{"compound": "PbSiGe2", "space_group": "P-4m2, No. 115", "system": "at the lattice parameters of SnSiGe2", "method": "SevenNet-l3i5 (machine-learned potential)", "G_Hill [GPa]": 19.86, "VRH-averaged elastic modulus E [GPa]": 55.15, "C11 [GPa]": 113.8, "C12 [GPa]": 66.41, "C13 [GPa]": 71.01, "C33 [GPa]": 97.11}
{"compound": "lithia (Li2O)", "space_group": "Fm-3m, No. 225", "system": "+1.2% equibiaxial strain in (001)", "method": "PBE", "static relative permittivity": 8.0, "lab value": "unstrained Li2O (Fm-3m): static permittivity = 6 (at 7-15 GHz, before irradiation, microwave cavity perturbation)"}
{"compound": "Sn2Pt3S2Se8", "space_group": "P-3m1", "method": "PBE+D3(BJ)", "volume per atom [Å^3/atom]": 21.5}
{"compound": "periclase (magnesia)", "system": "at a pressure of 6 GPa", "method": "TPSS", "directionally averaged hole effective mass (harmonic mean) [m_0]": 0.882}
{"compound": "ZnMn5O8", "space_group": "F-43m, No. 216", "method": "MACE-MPA-0 (machine-learned potential)", "volume per atom [Å^3/atom]": 11.6}
{"compound": "Y2In3BN6", "space_group": "Cm", "method": "PBEsol", "effective mass of electrons [m_0]": 0.15}
{"compound": "Ni4MgS6", "space_group": "R-3, No. 148", "system": "-1.5% strain applied along the [0001] axis", "method": "PBEsol", "DOS within ~0.4 eV of EF [states/eV per atom]": 0.582, "strain-induced change in total energy [meV atom⁻¹]": 1.158, "uniaxial stress σ (positive in tension) [GPa]": -1.643}
{"compound": "ordered KCl0.5Br0.5", "space_group": "R-3m, No. 166", "system": "+0.75% equibiaxial strain in (0001)", "method": "PBEsol", "lowest optical-branch frequency at the BZ center (negative for an imaginary mode) [1/cm]": 86.03}
{"compound": "NbTaNa2O6", "space_group": "Fm-3m, No. 225", "system": "-1% strain applied along the [110] axis", "method": "r2SCAN", "remark": "doubtful", "directionally averaged hole effective mass (harmonic mean) [m_0]": 1.582}
{"compound": "AlGaIn2S6", "space_group": "R3, No. 146", "method": "PBE", "a [Å]": 6.408, "lattice parameter c [Å]": 17.18, "D_calc [g cm⁻³]": 4.231, "average distance from each atom to its closest neighbor [Å]": 2.441, "shortest Ga–neighbor distance in the first coordination shell [Å]": 2.415, "first-shell Ga bond distance (max.) [Å]": 2.659}
{"compound": "rock-salt indium(II) telluride", "method": "LDA", "volume per atom [Å^3/atom]": 28.4, "lab value": "volume = 29.22 Å³/atom (diffraction)"}
{"compound": "Al2CoIr", "space_group": "P4/mmm, No. 123", "method": "PET-OMat-S (machine-learned potential)", "volume per atom [Å^3/atom]": 12.7}
{"compound": "Bi2FeCr", "space_group": "P-3m1, No. 164", "system": "at the lattice parameters of CrFeSb2", "method": "PBEsol", "average distance from each atom to its closest neighbor [Å]": 2.599, "average of the 6 shortest interatomic distances from the Bi site [Å]": 2.630}
{"compound": "barium monoferrite (Fe2BaS4)", "space_group": "I4/m, No. 87", "system": "+0.8% equibiaxial strain in (001)", "method": "PBE", "net magnetization [μ_B/atom]": 0.00}
{"compound": "vanadium(III) oxide bromide (VOBr)", "system": "2D sheet, under an in-plane biaxial strain of +2%", "method": "PBEsol", "work function Φ [eV]": 5.07}
{"compound": "WTi3O8", "space_group": "C2/m", "system": "+0.75% biaxial strain in the (010) plane", "method": "PBE", "DOS within ~0.4 eV of EF [states/eV per atom]": 0.474, "spin polarisation in the vicinity of the Fermi level [%]": 24.58, "largest local spin magnetic moment μ_spin [μ_B]": 0.385, "strain-induced change in total energy [meV atom⁻¹]": 1.208, "average in-plane normal stress (+ tensile, − compressive) [GPa]": 2.651}